{"compound": "ScNi2", "space_group": "Fd-3m", "method": "MACE-MPA-0 (a learned potential that was trained on PBE), at its own relaxed structure and not DFT's", "volume [Å³/atom]": 13.7, "observed": "volume 13.72 Å³/atom (diffraction)"}
{"compound": "Zn2SiO4", "space_group": "R-3", "method": "HSE06+D3", "volume [Å³/atom]": 12.3, "observed": "volume 12.46 Å³/atom (diffraction)"}